SrLi4P2 (space group R-3m, No. 166) was studied in r2SCAN+rVV10, where its modulus of elasticity in shear equals 39 GPa and its elastic modulus (E) equals 91 GPa.
Sr5Ge2Bi (space group I4/mcm) was studied in r2SCAN+rVV10, where its modulus of elasticity in shear equals 26 GPa and its elastic modulus (E) equals 63 GPa.
Experiment gives InCuSe2 (I-42d) a shear modulus of 21.81 GPa (polycrystal, 295 K, from pulse-echo speeds of sound) and a Young's modulus of 68.8 GPa (chalcopyrite, ultrasound). Within DFT-r2SCAN, chalcopyrite InCuSe2 (space group I-42d, No. 122) is found to have a modulus of elasticity in shear of 23 GPa and an elastic modulus (E) of 62 GPa.
Within DFT-r2SCAN, MgCu2O4 (space group I4_1/amd, No. 141) is found to have a modulus of elasticity in shear of 29 GPa and an elastic modulus (E) of 79 GPa.
Within r2SCAN+rVV10, VMo3Sb4O4F36 (space group P1) is found to have a modulus of elasticity in shear of 11 GPa and an elastic modulus (E) of 27 GPa.
MgB2C2 (space group Pnnm, No. 58) was studied in DFT-r2SCAN, where its modulus of elasticity in shear equals 127 GPa and its elastic modulus (E) equals 296 GPa.
Within DFT-r2SCAN, Cd2GeSiN4 (space group I-4, No. 82) is found to have a modulus of elasticity in shear of 84 GPa and an elastic modulus (E) of 218 GPa.
Within r2SCAN+rVV10, Au3Hf (space group Pmmn, No. 59) is found to have a modulus of elasticity in shear of 57 GPa and an elastic modulus (E) of 155 GPa.
Sc4GaTe3 (space group P2/c) was studied in r2SCAN+rVV10, where its modulus of elasticity in shear equals 41 GPa and its elastic modulus (E) equals 101 GPa.
Cu3RhMg2 (space group R-3m, No. 166) was studied in r2SCAN+rVV10, where its modulus of elasticity in shear equals 50 GPa and its elastic modulus (E) equals 132 GPa.
Within r2SCAN+rVV10, Bi2Y2O (space group C2/m, No. 12) is found to have a modulus of elasticity in shear of 31 GPa and an elastic modulus (E) of 78 GPa.
OsSbS (space group P2_1/c, No. 14) was studied in DFT-r2SCAN, where its modulus of elasticity in shear equals 108 GPa and its elastic modulus (E) equals 265 GPa.
Sn2Cu2Nd (space group C2/m, No. 12) was studied in r2SCAN+rVV10, where its modulus of elasticity in shear equals 44 GPa and its elastic modulus (E) equals 115 GPa.
HfCoGe (space group Pnma) was studied in DFT-r2SCAN, where its modulus of elasticity in shear equals 78 GPa and its elastic modulus (E) equals 202 GPa.
Within DFT-r2SCAN, RhSc3O6 (space group Ia-3, No. 206) is found to have a modulus of elasticity in shear of 74 GPa and an elastic modulus (E) of 198 GPa.
InCu8Sr7O16 (space group I-4m2, No. 119) was studied in r2SCAN+U, where its modulus of elasticity in shear equals 52 GPa and its elastic modulus (E) equals 137 GPa.
Within DFT-r2SCAN, Al3PtMg3Ge2 (space group P-62m, No. 189) is found to have a modulus of elasticity in shear of 49 GPa and an elastic modulus (E) of 125 GPa.
Within r2SCAN+rVV10, CaBa2As2 (space group Cmcm, No. 63) is found to have a modulus of elasticity in shear of 17 GPa and an elastic modulus (E) of 43 GPa.
Within DFT-r2SCAN, AlMo3V4 (space group Im-3m, No. 229) is found to have a modulus of elasticity in shear of 97 GPa and an elastic modulus (E) of 254 GPa.
Within r2SCAN+U, NpLi4O5 (space group I4/m, No. 87) is found to have a modulus of elasticity in shear of 59 GPa and an elastic modulus (E) of 145 GPa.
Pd16B3 (space group C2/c) was studied in DFT (LDA), where its modulus of elasticity in shear equals 50 GPa and its elastic modulus (E) equals 139 GPa.
Ni3SrB (space group P6/mmm, No. 191) was studied in DFT-r2SCAN, where its modulus of elasticity in shear equals 27 GPa and its elastic modulus (E) equals 69 GPa.
ZnHf6N4 (space group Cmcm) was studied in DFT-r2SCAN, where its modulus of elasticity in shear equals 124 GPa and its elastic modulus (E) equals 311 GPa.
Within DFT-r2SCAN, Y3Ru2Au (space group P4/mmm) is found to have a modulus of elasticity in shear of 41 GPa and an elastic modulus (E) of 109 GPa.